DFT results

Q: What does GGA-PBEsol give for dhcp Al (space group #194)?
A: The electronic density of states near the Fermi level (within about 0.2 eV) is 0.400 states/eV per atom and the Fermi velocity averaged over the Fermi surface is 12.99 10⁵ m/s.

Task: estimate the HSE06@PBE result for trigonal K2GeF6 (+2.4% isotropic strain within the (0001) plane).
Answer: calculated minimum direct band gap 8.345 eV

Task: estimate the LDA result for LaCoPtSi2 (space group #129) (ferromagnetic).
Answer: electronic density of states near the Fermi level (within about 0.2 eV) 0.615 states/eV per atom, DOS spin polarization near EF 10.90 % and largest local spin magnetic moment μ_spin 0.416 μ_B

Task: estimate the GGA-PBEsol result for β-Mn2V2O7 (-0.8% isotropic strain within the (001) plane) (remark: doubtful: it relaxed to a cell whose proportions differ from the given one's by over 8%).
Answer: V/N 12 Å³ per atom
When unstrained Mn2V2O7 (C2/m) is measured, the volume is 12.85 Å³/atom (diffraction).

Task: estimate the r²SCAN result for ordered In0.5Al0.5P (space group #115) (ε = +3% along [001], all other strain components zero).
Answer: total energy per atom referenced to zero strain 7.136 meV atom⁻¹ and uniaxial stress (tension positive) 3.356 GPa

Q: What does TPSS give for BaPbSn2O6 (space group #25) (-4.5% isotropic strain within the (010) plane) (remark: doubtful)?
A: The hole conductivity effective mass (directional harmonic mean) is 0.910 m₀.

Q: What does rVV10 give for C10H24P2O4 (space group C2/m) (-2% uniaxial strain along [001]) (remark: doubtful)?
A: The hole conductivity effective mass (directional harmonic mean) is 3.051 m₀.

Task: estimate the rev-vdW-DF2 result for HfZrSeO5 (space group #6) (ε = -1.5% along [010], all other strain components zero).
Answer: calculated minimum direct band gap 0.841 eV

Q: What does r²SCAN give for Pb3HfTi2O9 (space group Pm)?
A: The E_f is -2.7 eV atom⁻¹.

Q: What does PET-OMat-S (machine-learned potential) give for Pb5CdSn2S8 (space group #8) (remark: without LO-TO splitting)?
A: The maximum zone-center phonon frequency (no LO-TO splitting) is 236 cm⁻¹.

Q: What does LDA give for Ti2PtPdGa2 (space group P-6m2)?
A: The electronic density of states near the Fermi level (within about 0.2 eV) is 0.646 states/eV per atom.

Q: What does GGA-PBEsol give for Hf2N2O (space group I4/mmm)?
A: The direction-averaged optical dielectric constant is 5.465 and the orientationally averaged refractive index in the long-wavelength limit is 2.338.

Task: estimate the HSE result for Sc2NbB6 (space group P6/mmm) (+1.8% shear strain between [11-20] and [1-100]).
Answer: calculated band gap 0.0 eV

Task: estimate the r2SCAN+D3(BJ) result for HfTi2SnS8 (space group P3m1) (at 3 GPa).
Answer: hole conductivity effective mass (directional harmonic mean) 0.741 m₀

Q: What does GGA-PBEsol give for VIn2AlO6 (space group R3)?
A: The magnetization M is 0.2 Bohr magnetons per atom.

Q: What does PBEsol+SOC give for Nd2CN2O2 (space group P-3m1)?
A: The magnetization M is 0.8 Bohr magnetons per atom.